Compound, Symmetry, Case, Theory, Result, measured
hexagonal ordered InSe0.5S0.5, P-6m2, "(0001) biaxial strain, ε = -1%", r2SCAN+D3(BJ), a-axis length 3.907 Å; length of lattice vector c 16.75 Å; density 5.110 g cm⁻³; average distance from each atom to its closest neighbor 2.574 Å; d_min(In–first shell) 2.530 Å; maximum distance from In to its first-shell neighbors 2.792 Å, -
orthorhombic Zn3PbSSe3, Pmm2, +0.5% [010] uniaxial strain, HSE06 hybrid DFT, a-axis length 4.056 Å; b-axis length 8.898 Å; length of lattice vector c 5.677 Å; density 5.449 g cm⁻³; average distance from each atom to its closest neighbor 2.504 Å; d_min(Zn–first shell) 2.402 Å, -
Ca2SnPbAsP, P4mm, -, r2SCAN meta-GGA, a-axis length 4.255 Å; length of lattice vector c 9.050 Å; density 5.189 g cm⁻³; average distance from each atom to its closest neighbor 2.680 Å; d_min(As–first shell) 2.644 Å; maximum distance from As to its first-shell neighbors 3.011 Å, -
trigonal GaAs5Se6Te3, P3m1, -, r2SCAN+D3(BJ), a-axis length 3.858 Å; length of lattice vector c 28.24 Å; density 5.934 g cm⁻³; average distance from each atom to its closest neighbor 2.683 Å; d_min(Te–first shell) 2.927 Å; maximum distance from Te to its first-shell neighbors 2.945 Å, -
monoclinic ordered PdTe0.5Se1.5, Pc, "(010) biaxial strain, ε = -1.5%", rev-vdW-DF2, a-axis length 6.257 Å; b-axis length 6.433 Å; length of lattice vector c 6.271 Å; density 7.598 g cm⁻³; average distance from each atom to its closest neighbor 2.567 Å; d_min(Te–first shell) 2.661 Å, -
trigonal Ga7InSe5S3, P3m1, -, HSE06+D3, a-axis length 3.728 Å; length of lattice vector c 32.43 Å; density 4.654 g cm⁻³; average distance from each atom to its closest neighbor 2.433 Å; d_min(S–first shell) 2.373 Å; maximum distance from S to its first-shell neighbors 2.483 Å, -
tetragonal Cu2YO4, I41/a, -, r2SCAN meta-GGA, a-axis length 5.638 Å; length of lattice vector c 9.570 Å; density 6.113 g cm⁻³; average distance from each atom to its closest neighbor 1.949 Å; d_min(Cu–first shell) 1.878 Å; maximum distance from Cu to its first-shell neighbors 1.897 Å, -
orthorhombic MoNb3Hf2N6, Amm2, "(001) biaxial strain, ε = -2%", r2SCAN meta-GGA, a-axis length 5.464 Å; b-axis length 2.943 Å; length of lattice vector c 15.76 Å; density 10.69 g cm⁻³; average distance from each atom to its closest neighbor 2.177 Å; d_min(Hf–first shell) 2.210 Å, -
monoclinic VW2Se6, Cm, -, r2SCAN+D3(BJ), a-axis length 12.88 Å; b-axis length 3.308 Å; length of lattice vector c 9.965 Å; density 8.151 g cm⁻³; average distance from each atom to its closest neighbor 2.500 Å; cell angle beta (conventional cell) 121.1 deg, -
hexagonal Ga2Sr, P6/mmm, +4.5% [1-100] uniaxial strain, r2SCAN meta-GGA, a-axis length 4.447 Å; length of lattice vector c 4.747 Å; density 4.760 g cm⁻³; average distance from each atom to its closest neighbor 2.825 Å; d_min(Sr–first shell) 3.447 Å; maximum distance from Sr to its first-shell neighbors 3.527 Å, "unstrained Ga2Sr (P6/mmm): a = 4.348, c = 4.736 Å (Guinier powder XRD)"
monoclinic Ti2AsPSe8, C2/m, "(001) biaxial strain, ε = -2.4%", r2SCAN+D3(BJ), a-axis length 11.77 Å; b-axis length 6.782 Å; length of lattice vector c 8.630 Å; density 5.369 g cm⁻³; average distance from each atom to its closest neighbor 2.505 Å; d_min(Se–first shell) 2.467 Å, -
hexagonal Pt2Si3, P63/mmc, -, r2SCAN meta-GGA, a-axis length 3.910 Å; length of lattice vector c 12.02 Å; density 9.904 g cm⁻³; average distance from each atom to its closest neighbor 2.463 Å; d_min(Pt–first shell) 2.420 Å; maximum distance from Pt to its first-shell neighbors 2.715 Å, "Pt2Si3 (P63/mmc): a = 3.841, c = 11.924 Å (film, X-ray diffraction)"